Q: What does r2SCAN+rVV10 give for Mn2Ni2Al (I4/mmm)?
A: The crystallographic density Dx is 6.90 g/cm3, the formation energy ΔEcp relative to the most competing phases is 16 meV per atom, the cohesive energy of the solid is 4.48 eV/atom and the electronic density of states at the Fermi level N(EF) is 0.45 per eV per atom.

Task: estimate the r2SCAN result for NdHo3S6 (P21/m) (remark: 4f moments left out).
Answer: magnetization M 0.0 μB per atom

Task: estimate the PBEsol+DMFT at 600 K with J = 0.57 eV and a fixed double counting, paramagnetic result for ScTi3Mn2Fe6 (P3m1) (j: 0.57, double counting: fixed, kelvin: 600).
Answer: paramagnetic DMFT band gap 0.0 eV, DMFT mass renormalization 1.6, coefficient of the T-linear electronic heat capacity per formula unit in DMFT 101.2 mJ/(mol K²), largest PM-state long-lived site magnetic moment along one axis calculated with DMFT 0.6 Bohr magnetons and maximum DMFT instantaneous local moment √⟨m_z²⟩ 2.07 Bohr magnetons

Task: estimate the HSE06 result for Ra2ZnBi2 (Ibam).
Answer: calculated band gap Eg 0.8 eV

Task: estimate the r2SCAN+rVV10 result for PbYCl5 (C2/c).
Answer: volume 31 Å³/atom

Task: estimate the r2SCAN result for LiCoCu2 (P-6m2) (remark: the magnetic order is undecided).
Answer: magnetization M 0.0 μB per atom

Task: estimate the r2SCAN result for SrGeN2 (P21/c).
Answer: volume 15 Å³/atom

Q: What does r2SCAN+rVV10 give for Cs3Au3P2 (Cmce)?
A: The formation energy is -0.6 eV/atom.

Q: What does r2SCAN give for PbBiO2F (P21/m)?
A: The volume is 18 Å³/atom.

Task: estimate the r2SCAN result for MgFeF6 (P42nm).
Answer: highest magnetic moment on any atom 3.17 Bohr magnetons, magnetization 0.00 T and E(lowest non-FM order) − E(FM) -2 meV per magnetic atom

Task: estimate the r2SCAN result for Cs2AlH2(BH4) (Cmcm).
Answer: formation energy -0.4 eV/atom

Experimentally, Pd3P (Pnma) has a volume of 14.35 Å³/atom (diffraction).
Task: estimate the r2SCAN result for Pd3P (Pnma).
Answer: volume 15 Å³/atom

Task: estimate the r2SCAN+D4 result for NbSiBr8 (C2/m) (treated as non-magnetic).
Answer: volume 32 Å³/atom

Task: estimate the r2SCAN+U result for LiMnSi2O6 (Cmce).
Answer: highest magnetic moment on any atom 3.25 Bohr magnetons, magnetization 0.00 T and E(lowest non-FM order) − E(FM) -3 meV per magnetic atom

Q: What does r2SCAN give for Cs2Fe2O3Se (Pnc2)?
A: The volume is 23 Å³/atom.

Q: What does r2SCAN+rVV10 give for ThC9 (P-3m1)?
A: The volume is 10 Å³/atom.

Task: estimate the HSE06 result for Na3ReO5 (P3121).
Answer: calculated band gap Eg 4.1 eV

Q: What does r2SCAN+U give for MgCrP2O7 (C2) (remark: the magnetic order is undecided)?
A: The magnetization M is 0.0 μB per atom.

Q: What does PBE give for La2Ni2O5 (P42/m)?
A: The formation energy is -2.3 eV/atom.

Q: What does HSE06 give for Sc3SeI7 (P3m1)?
A: The calculated lowest direct bandgap is 2.65 eV.

Experimentally, Cs2AgInBr6 (Fm-3m) has an optical gap of 2.36 eV (powder, diffuse reflectance).
Q: What does HSEsol give for Cs2AgInBr6 (cesium silver indium bromide) (I-42m)?
A: The calculated band gap Eg is 3.7 eV.

Task: estimate the PBE result for La3Te4 (I-43d).
Answer: formation energy -1.6 eV/atom

Q: What does r2SCAN give for NaYB8 (Cmmm)?
A: The formation energy is -0.4 eV/atom.

Q: What does derived from VASP (r2SCAN) and from the RPA on formation and cohesion (on r2SCAN's orbitals) give for NaVN2 (Pna21)?
A: The ΔEf(RPA) − ΔEf(DFT) is 0.28 eV/atom.

Task: estimate the r2SCAN+U result for CoFe4AlO8 (C2/m).
Answer: volume 10 Å³/atom

Task: estimate the DD-r2SCANH with spin-orbit coupling result for ZnAl2Se4 (I-4).
Answer: DD-r2SCANH minimum direct gap minus fundamental gap 0.00 eV

Q: What does r2SCAN give for NaCoSi2O6 (P43212)?
A: The formation energy is -2.4 eV/atom.

Task: estimate the r2SCAN result for MoSI (P-1).
Answer: volume 25 Å³/atom

Task: estimate the r2SCAN+rVV10 result for BAsTe3 (Pc).
Answer: formation energy 0.2 eV/atom

Q: What does TASK give for BaSrZrO4 (C2/m)?
A: The calculated smallest vertical gap minus fundamental gap at the TASK level is 0.11 eV.

Task: estimate the r2SCAN result for LiCuF4 (P21/c).
Answer: crystallographic density Dx 3.69 g/cm3, formation energy ΔEcp relative to the most competing phases 56 meV per atom and cohesive energy of the solid 3.63 eV/atom

Task: estimate the r2SCAN result for GdBiSc2O6 (P21/m).
Answer: calculated band gap Eg 3.8 eV